Calculated properties

hexagonal Ta2SiB (space group P6_3/mmc) (constrained to the Ta2GaB lattice) was studied in DFT-HSE06, where its theoretical band gap equals 0.00 eV. Within DFT-HSE06, orthorhombic Al3PAs2 (space group Imm2) (biaxially strained by +3% in the (001) plane) is found to have a theoretical band gap of 1.84 eV. orthorhombic Ba2In2O5 (-1.2% [100] uniaxial strain) was studied in DFT-PBEsol, where its theoretical band gap equals 1.05 eV. Measurements on Ba2In2O5 (Ima2) find an optical gap of 2.94 eV (at an unstated temperature, by diffuse reflectance spectroscopy, on a polycrystal). Within DFT-HSE06, trigonal CaSn2S3 (space group P-3m1) (constrained to the CaSn2Se3 lattice) is found to have a theoretical band gap of 1.19 eV. Within DFT-HSE06, monoclinic ordered Ga0.75Al0.25Sb0.75As0.25 (space group Pm) is found to have a theoretical band gap of 0.32 eV. Within r2SCAN+D3(BJ), orthorhombic AgHSe (space group Aem2) is found to have a theoretical band gap of 1.32 eV. FePt2Cu (space group P4/mmm) was studied in optB88-vdW, where its theoretical band gap equals 0.00 eV. Within DFT (LDA), trigonal TlAlPAs (space group P3m1) is found to have a theoretical band gap of 0.00 eV. tetragonal ordered Na0.5Li0.5Cl0.75Br0.25 (space group P4/mmm) was studied in DFT (LDA), where its theoretical band gap equals 4.87 eV. tetragonal RuPd2NiGe2 (space group P-4m2) (uniaxial [001] strain of +1.5%, laterally clamped) was studied in DFT (LDA), where its theoretical band gap equals 0.00 eV. Within DFT-r2SCAN, CdSe (space group P3221) (on the lattice of HgSe) is found to have a theoretical band gap of 0.42 eV. When unstrained CdSe (hexagonal, P63mc) is measured, the band gap is 1.7 eV. LaNiIn2Si (space group Imm2) (on the lattice of LaPdIn2Si) was studied in HISS, where its theoretical band gap equals 0.00 eV.